DFT-PBE gives orthorhombic Rb3CoSi4 [Pmmn] a volume of 31 Å³ per atom. When LiLa4CuO8 (Cmmm) is measured, the volume is 12.96 Å³/atom (diffraction). SevenNet-0+D3(BJ) (machine-learned potential) gives LiLa4CuO8 [Cmmm] a volume of 13 Å³ per atom. DFT-r2SCAN gives tetragonal HfTaGe2 [P4/mmm] a volume of 19 Å³ per atom. MACE-MPA-0 (machine-learned potential) gives trigonal GaB2N2P [P3m1] a volume of 10 Å³ per atom. As measured, InTe (Fm-3m) has a volume of 29.22 Å³/atom (diffraction). vdW-DF-C09 gives tetragonal InTe [I4/mcm] a volume of 32 Å³ per atom. PET-OMAD-S (machine-learned potential) gives Ru3Cu4Al3 [Pm] (at 2.5 GPa) a volume of 12 Å³ per atom. Experimentally, HfN (Fm-3m) has a volume of 11.53 Å³/atom (diffraction). DFT-r2SCAN gives rock-salt HfN [Fm-3m] a volume of 11 Å³ per atom. In the lab, unstrained H2SeO4 (P212121) shows a volume of 11.54 Å³/atom (diffraction). r²SCAN+D3(BJ) predicts that orthorhombic H2SeO4 [P212121] (-0.5% uniaxial strain along [010]) has a volume of 11 Å³ per atom. Measurements on Ag3In (Pm-3m) find a volume of 17.79 Å³/atom (diffraction). DFT-PBEsol gives alpha′-Ag3In [Pm-3m] a volume of 18 Å³ per atom. DFT-PBE gives orthorhombic Ni4Pt2Si3 [Amm2] (+1% uniaxial strain along [010]) a volume of 13 Å³ per atom. PET-OMat-S (machine-learned potential) gives Ti3VO8 [P-4m2] (at 7.5 GPa) a volume of 11 Å³ per atom. Experimentally, NaSn2As2 (R-3m) at ambient pressure has a volume of 25.55 Å³/atom (diffraction). DFT-PBEsol predicts that rhombohedral NaSn2As2 [R-3m] (at 1 GPa) has a volume of 25 Å³ per atom. DFT-PBEsol gives trigonal B8NAs4Sb3 [P3m1] a volume of 14 Å³ per atom. DFT-PBE predicts that trigonal MgCdZn2S4 [P3m1] (-2% uniaxial strain along [0001]) has a volume of 22 Å³ per atom. PET-OMat-S+D3(BJ) (machine-learned potential) gives trigonal In2GaAsSb2 [P3m1] (at 6 GPa) a volume of 28 Å³ per atom. When CoPt (P4/mmm) is measured, the volume is 13.34 Å³/atom (diffraction). MACE-MPA-0 (machine-learned potential) predicts that L10 CoPt has a volume of 14 Å³ per atom. PET-MAD-S 1.6+D3(BJ) (machine-learned potential) predicts that rhombohedral AlGaZnO4 [R3m] has a volume of 10 Å³ per atom. PET-OMAD-S (machine-learned potential) gives hexagonal CaCuP [P63/mmc] a volume of 18 Å³ per atom. In the lab, GaS (P63/mmc) shows a volume of 21.57 Å³/atom (diffraction). PBE+D3(BJ) predicts that rhombohedral GaS [R-3m] has a volume of 22 Å³ per atom. rigid-ion Morse (force field) gives cubic BaSrTi2O6 [Fm-3m] (+1.5% biaxial strain in the (001) plane) a volume of 13 Å³ per atom. MACE-MPA-0+D3(BJ) (machine-learned potential) gives tetragonal HfZr2TiO8 [I-4] (+2% biaxial strain in the (001) plane) a volume of 11 Å³ per atom. DFT-r2SCAN gives rhombohedral Ga2NSb [R3m] a volume of 19 Å³ per atom. PET-OMat-S (machine-learned potential) gives SnSi5C6 [P3m1] a volume of 11 Å³ per atom. PET-OMat-S (machine-learned potential) predicts that orthorhombic K4AgCl5 [Immm] has a volume of 30 Å³ per atom.